{"compound": "SnZrSr2Si2O10", "space_group": "P-1", "method": "HSE06", "total (electronic + ionic) dielectric constant": 14}
{"compound": "palmierite-type strontium phosphate", "method": "HSE06", "total (electronic + ionic) dielectric constant": 19}
{"compound": "ilmenite-type sodium niobate", "method": "r²SCAN", "total (electronic + ionic) dielectric constant": 14, "expt.": "NaNbO3 (Pbcm): static permittivity = 600 (single crystal)"}
{"compound": "Hf7CeO16", "space_group": "P1", "method": "r²SCAN", "total (electronic + ionic) dielectric constant": 24}
{"compound": "NdY2Ta3O12", "space_group": "C2/c", "method": "r²SCAN", "total (electronic + ionic) dielectric constant": 19}
{"compound": "TiAlYCaO6", "space_group": "Pc", "method": "r²SCAN", "total (electronic + ionic) dielectric constant": 25}
{"compound": "Al2ScLuO6", "space_group": "Pmn2_1", "method": "HSE06", "total (electronic + ionic) dielectric constant": 17}
{"compound": "LiCa3ErO5", "space_group": "C2", "method": "r²SCAN", "total (electronic + ionic) dielectric constant": 19}
{"compound": "Bi2GeTeO8", "space_group": "P-1", "method": "r²SCAN", "total (electronic + ionic) dielectric constant": 23}
{"compound": "AlInZnO4", "space_group": "Cmcm", "method": "HSE06", "total (electronic + ionic) dielectric constant": 12}
{"compound": "TiRb4O4", "space_group": "P-1", "method": "r2SCANh", "total (electronic + ionic) dielectric constant": 8}
{"compound": "HfZrO4", "space_group": "P-1", "method": "r²SCAN", "total (electronic + ionic) dielectric constant": 19, "expt.": "Hf0.5Zr0.5O2 (alloy): static permittivity = 61 (10 nm film, 1 kHz, zero bias, oxygen-deficient (0.1 s ozone dose), mixed orthorhombic/tetragonal, small-signal capacitance)"}
{"compound": "Hf2ThO6", "space_group": "C2/m", "method": "HSE06", "total (electronic + ionic) dielectric constant": 17}
{"compound": "ZnPb2Si2O7", "space_group": "P4_2/mnm", "method": "r²SCAN", "total (electronic + ionic) dielectric constant": 21}
{"compound": "BiScO3 (bismuth scandate)", "space_group": "R-3", "method": "r²SCAN", "total (electronic + ionic) dielectric constant": 12}
{"compound": "Ca2DyNbO6", "space_group": "Pc", "method": "r²SCAN", "total (electronic + ionic) dielectric constant": 34, "expt.": "Ca(Dy0.5Nb0.5)O3 (alloy, perovskite, P21/c): static permittivity = 32 (ceramic, microwave frequency)"}
{"compound": "double perovskite tricalcium tungstate", "method": "HSE06", "total (electronic + ionic) dielectric constant": 26, "expt.": "static permittivity = 15.3 (polycrystal, microwave dielectric measurement)"}
{"compound": "ZrHfInLiS6", "space_group": "C2/c", "method": "r2SCAN+rVV10", "total (electronic + ionic) dielectric constant": 22}
{"compound": "Ta2HfZnO8", "space_group": "C2/c", "method": "HSE06", "total (electronic + ionic) dielectric constant": 22}
{"compound": "BeNaAsO4", "space_group": "I-4", "method": "r²SCAN", "total (electronic + ionic) dielectric constant": 6}
{"compound": "Ta2ZrMgO8", "space_group": "C2/c", "method": "r²SCAN", "total (electronic + ionic) dielectric constant": 20, "expt.": "Ta2ZrMgO8 (alloy, P2/c): static permittivity = 22.76 (microwave dielectric measurement)"}
{"compound": "eulytine (bismuth orthosilicate)", "method": "r²SCAN", "total (electronic + ionic) dielectric constant": 16, "expt.": "static permittivity = 13.3 (ceramic, sintered at 900 °C, loss given at 15 GHz)"}
{"compound": "PaYO4", "space_group": "C2/m", "method": "r²SCAN", "total (electronic + ionic) dielectric constant": 22}
{"compound": "fergusonite gadolinium tantalate", "space_group": "C2/c", "method": "r2SCAN, with HSE06's ε∞", "total (electronic + ionic) dielectric constant": 19}